First-principles data

[PET-OMat-S (machine-learned potential)] CrSeO6 (Pmma): cell volume per atom = 15.9 A^3/atom
[PBE] AuAsO2 (R-3m): ρ = 8.500 g/cm^3, average nearest-neighbor distance ⟨dNN⟩ = 2.096 angstrom, lattice parameter along the a axis = 3.298 angstrom, unit-cell parameter c = 18.90 angstrom, As-site bond length averaged over the 6 nearest neighbours = 2.193 angstrom
[PBE] InAlPAs (R3m), (0001) in-plane biaxial strain of +2%: calculated Eg^dir = 0.772 eV
[mBJ] ZrSi4GeN8 (I-4), (001) in-plane biaxial strain of +1.6%: calculated Eg^dir = 3.332 eV
[PET-OMAD-S (machine-learned potential)] Sn6SSe2Te3 (C2/m) (remark: without LO-TO splitting): highest optical phonon frequency at Γ = 141 1/cm
[PBEsol] Y2Ta2O9 (C2/m): cell volume per atom = 13.7 A^3/atom
[PET-OMat-S (machine-learned potential)] ordered Sc0.75In0.25N (R-3m): cell volume per atom = 11.9 A^3/atom
[PBE+D4] Ga2NAs (P-4m2): cell volume per atom = 16.7 A^3/atom
[PBE0@PBE] Si3GeN4SeO (P1), +1.5% biaxial strain in the (100) plane: calculated energy gap = 5.61 eV
[r2SCAN] hafnium germanate (HfGeO4) (Cmmm): CBM effective mass = 0.34 m_e
[SevenNet-l3i5 (machine-learned potential)] Pb2TeSeO6 (Pm) (remark: without LO-TO splitting): highest optical phonon frequency at Γ = 753 1/cm
[PBE0@PBE] Y4AsO4Cl (P2/m): calculated energy gap = 2.51 eV
[PBEsol] LiAu7O4 (C2/m): cell volume per atom = 16.4 A^3/atom
[r2SCAN] NbSTe (R3m): cell volume per atom = 24.2 A^3/atom
[r2SCAN] CuZn2Mn9O16 (C2): net magnetic moment μ = 0.14 μB per atom
[CHGNet 0.3.0 (machine-learned potential)] columbium (Nb): shear modulus (VRH average) = 9.69 GPa, polycrystalline Young's modulus (Hill) = 28.37 GPa, elastic stiffness constant C11 = 163.4 GPa, elastic stiffness constant C12 = 115.9 GPa, elastic stiffness constant C44 = 4.78 GPa, polycrystalline Poisson's ratio ν (Hill average) = 0.464 [experiment: shear modulus 37.5 GPa (bcc), Young's modulus 100 GPa (bcc), C11 247 GPa (single crystal, 300 K), C12 134.7 GPa (bcc, single crystal), C44 29.4 GPa (single crystal, 77 K, ultrasonic pulse-echo), Poisson's ratio 0.38]
[MACE-MPA-0 (machine-learned potential)] orthorhombic stannous selenide (Pnma) (remark: doubtful: it includes the strain energy of another functional's geometry): enthalpy of formation = -0.44 eV/atom [experiment: formation enthalpy -21.7 kcal/mol, or -0.471 eV/atom (298 K, hot-zone calorimetry)]
[PET-MAD-S 1.6 (machine-learned potential)] PtPb3Se3Te (P4/mmm): lowest q = 0 optical phonon frequency ν_opt (minus sign if imaginary) = -96.99 1/cm
[PBEsol] ScNbO4 (Pmn21): cell volume per atom = 11.3 A^3/atom
[rev-vdW-DF2] MoReSe4 (Cm), same cell size and shape as MoReS4: density of states N(E) averaged over approximately EF ± 0.2 eV = 0.363 states/eV per atom
[RPBE] Hf2ZrCN2 (C2/m), Immm-ordered (remark: doubtful: it includes the strain energy of another functional's geometry): energy relative to the Imm2 ordering = 1.233 meV per atom
[MS2] ordered InP0.5Sb0.5 (P3m1), under an applied pressure of 1 GPa: density of states N(E) averaged over approximately EF ± 0.2 eV = 0.027 states/eV per atom
[optB88-vdW] Zr2NiZnAl2 (C2/m), -3% biaxial strain in the (001) plane, other dimensions held: calculated energy gap = 0.00 eV
[optB88-vdW] TaZr3Si2Ge2 (Pm): density of states N(E) averaged over approximately EF ± 0.2 eV = 0.439 states/eV per atom